Calculations on MnCoPdFe in P4mm with LDA yield a N(E) within ~0.2 eV of E_F of 1.310 states/eV per atom, an average band velocity magnitude at E_F of 1.812 10⁵ m/s, a spin polarization near the Fermi level of -21.92 % and a largest local spin magnetic moment μ_spin of 3.194 μ_B. With PBE, we obtain for BeCd3O4 in P3m1 (remark: doubtful: it includes the strain energy of another functional's geometry) a ΔE_f of -1.23 eV atom⁻¹. Calculations on magnesium cadmium zinc oxide (Mg2CdZn5O8) in R3m, no. 160 ((0001) in-plane biaxial strain of +1.5%, no out-of-plane cell relaxation) with PBEsol yield a calculated energy gap of 0.31 eV. Calculations on GeSi9W5 in Fmm2, no. 42 ((001) in-plane biaxial strain of -3%, no out-of-plane cell relaxation) with PBE yield a N(E) within ~0.4 eV of E_F of 0.147 states/eV per atom, an elastic strain energy of 44.67 meV atom⁻¹ and a ⟨σ_∥⟩ (tension positive) of -18.22 GPa. Calculations on tungsten molybdenum selenide (WMoSe4) in P-6m2, no. 187 with GLLB-SC yield a calculated energy gap of 1.41 eV. In the lab, Mo0.5W0.5Se2 (monolayer, P63/mmc) shows an optical gap of 1.63 eV (monolayer, 12 K, photoluminescence). With PET-OMat-S (machine-learned potential), we obtain for TaNb7C8 in P2/m (-1% biaxial strain in the (001) plane) an elastic strain energy of 3.339 meV atom⁻¹ and a ⟨σ_∥⟩ (tension positive) of -4.787 GPa. Calculations on the Ag-Cu-Sn compound Ag5CuSn2 in Pmm2, no. 25 (under uniaxial strain of -1.5% in the [100] direction) with MACE-MPA-0 (machine-learned potential) yield an elastic strain energy of 0.736 meV atom⁻¹ and a σ_uniaxial (tensile > 0) of -0.849 GPa. Calculations on cadmium gallium tin oxide (CdGa2SnO6) in P-6m2, no. 187 (at 9 GPa) with MACE-MPA-0 (machine-learned potential) yield an average volume per atom of 12.3 A^3/atom. With mBJ, we obtain for CaSeTeZn in R3m, no. 160 (at 6 GPa) (remark: doubtful) a calculated energy gap of 0.15 eV. Calculations on scandium cobalt germanide (Sc3Co2Ge3) in Cmcm, no. 63 (ε_biax = +1% in the (001) plane) with MACE-MPA-0 (machine-learned potential) yield an average volume per atom of 16.6 A^3/atom. As measured, unstrained Sc3Co2Ge3 (Cmcm) has a volume of 16.76 Å³/atom (diffraction). Calculations on GeN8Si5 in Pm, no. 6 (ε_biax = -2% in the (010) plane) with HSE06+D3(BJ) yield a calculated direct gap E_g,dir of 5.695 eV. With LDA, we obtain for Al3B2GaN6 in P31m, no. 157 an electron effective mass m* of 0.48 m0. With PBEsol, we obtain for TaNbCo6 in P4/mmm a bulk modulus B of 268 GPa. Calculations on stannite-type Cu2HgSe4Sn (shear strain of +3% between the [100] and [001] directions) with PET-MAD-S 1.6 (machine-learned potential) yield an elastic strain energy of 1.698 meV atom⁻¹ and a τ of 0.767 GPa. Calculations on Ga4Te3S in P3m1 with GW (G₀W₀@PBE) yield a calculated direct gap E_g,dir of 0.705 eV. Calculations on platinum palladium nickel silicide (PtPdNi2Si4) in Pm, no. 6 (ε_biax = -1.6% in the (001) plane) with LDA yield a N(E) within ~0.2 eV of E_F of 0.264 states/eV per atom, an elastic strain energy of 6.605 meV atom⁻¹ and a ⟨σ_∥⟩ (tension positive) of -5.113 GPa. With SCAN, we obtain for the Al-Cu compound Al2Cu in P4/mmm, no. 123 (remark: doubtful: it includes the strain energy of another functional's geometry) an energy relative to the Fm-3m phase of 156.9 meV atom⁻¹. Calculations on lithium indium antimonide (Li2InSb) in P4/mmm, no. 123 (ε_biax = +0.8% in the (001) plane) with PBE+D3(BJ) yield a N(E) within ~0.2 eV of E_F of 0.283 states/eV per atom and an average band velocity magnitude at E_F of 10.07 10⁵ m/s. Calculations on MgSSeZn in P3m1, no. 156 (ε_biax = -2% in the (0001) plane) with PBE yield a strain perpendicular to the (0001) plane of 1.377 %. With PBE, we obtain for Cd5SeTe4 in C2/m, no. 12 an average Cd-site bond length (6 nearest neighbors) of 3.036 angstrom. Calculations on CaO6SnSrTi in Pmmm, no. 47 with PW91 yield a calculated energy gap of 2.81 eV. With HSE06@PBE, we obtain for BaHfO2S in P4/mmm (at 3 GPa) a calculated energy gap of 3.65 eV. With GW (G₀W₀@PBE), we obtain for indium aluminum oxide (InAlO3) in P63/mmc, no. 194 a calculated energy gap of 4.10 eV. Calculations on titanium tantalum ruthenium silicide (TiTaRu2Si4) in P2/m, no. 10 (same cell size and shape as TiTaNi2Si4) with r2SCAN yield a N(E) within ~0.2 eV of E_F of 0.587 states/eV per atom. With PBE+D3(BJ), we obtain for AlAsBN in P-6m2, no. 187 (at 1.5 GPa) a unit-cell parameter a of 3.246 angstrom, a c-axis lattice parameter of 6.264 angstrom, a crystallographic density D_x of 3.682 g/cm³, an average nearest-neighbor distance of 1.874 angstrom, a distance from arsenic to the closest atom in its first coordination shell of 1.874 angstrom and a longest As bond length in the first coordination shell of 1.874 angstrom. Calculations on zinc blende GaN (under uniaxial strain of -1.5% in the [111] direction) with PBE yield an average volume per atom of 11.7 A^3/atom. In the lab, unstrained GaN (P63mc) shows a volume of 11.52 Å³/atom (diffraction). Calculations on AlAs6In7P2 in Pm, no. 6 (at 2 GPa) with PBE yield a longest In bond length in the first coordination shell of 2.657 angstrom and a ΔV/V of -3.565 %. With MACE-MPA-0+D3(BJ) (machine-learned potential), we obtain for MgCdZn2O4 in R3m an elastic constant C44 of 23.66 GPa, a ν_VRH of 0.376, a v_L (polycrystal) of 5.503 km/s, a polycrystalline transverse sound velocity of 2.453 km/s and a Debye temperature from elastic wave velocities of 349.6 K. With PBE, we obtain for β-pyrochlore CsO6Os2 (remark: doubtful: it includes the strain energy of another functional's geometry) a ΔE_f of -1.29 eV atom⁻¹. With PBEsol+D3(BJ), we obtain for Sb in P4/mmm a N(E) within ~0.4 eV of E_F of 0.514 states/eV per atom. Calculations on GeSe3Sn2 in P-3m1, no. 164 with LDA yield an average volume per atom of 23.9 A^3/atom. With PET-OMAD-S+D3(BJ) (machine-learned potential), we obtain for Sr2TiHfO6 in Amm2 (+2% biaxial strain in the (001) plane) an average volume per atom of 13.0 A^3/atom.